First-principles data

With DFT (r2SCAN), we obtain for intermetallic Fe2MnGa in P4/mmm a mean atomic volume of 12.6 A^3/atom.
With r2SCAN+U, we obtain for MnSb2O4 in Pbcn a mean atomic volume of 16.5 A^3/atom.
Calculations on the cesium osmium oxide CsOsO4 in Pbcn with r2SCAN+rVV10 yield a mean atomic volume of 20.8 A^3/atom.
With hybrid DFT (HSE06), we obtain for the hafnium aluminum carbide Hf2Al4C5 in R-3m a mean atomic volume of 11.8 A^3/atom.
Calculations on AgZr7S14 in P-3 with r2SCAN+rVV10 yield a mean atomic volume of 22.7 A^3/atom.
Calculations on NaLiBi2O6 in R3 with hybrid DFT (HSE06) yield a mean atomic volume of 14.0 A^3/atom.
Calculations on intermetallic NiCu2In5Sn in P4/mbm with DFT (r2SCAN) yield a mean atomic volume of 19.1 A^3/atom.
Calculations on the hafnium platinum carbide Hf3Pt2C2 in R-3m with DFT (r2SCAN) yield a mean atomic volume of 15.0 A^3/atom.
With r2SCANh, we obtain for Cu24As7S32At in Cm a mean atomic volume of 18.4 A^3/atom.
With HSE06+D3, we obtain for the zinc chloride ZnCl2 in P-3m1 a mean atomic volume of 20.7 A^3/atom. In the lab, ZnCl2 (P21/c) shows a volume of 25.10 Å³/atom (diffraction).
Calculations on the sodium holmium titanium oxide NaHoTi2O6 in Pm (spin polarization neglected) with DFT (r2SCAN) yield a mean atomic volume of 10.9 A^3/atom.
With DFT (r2SCAN), we obtain for the hafnium aluminum lead nitride Hf8Al2Pb2N5 in P-3m1 a mean atomic volume of 16.3 A^3/atom.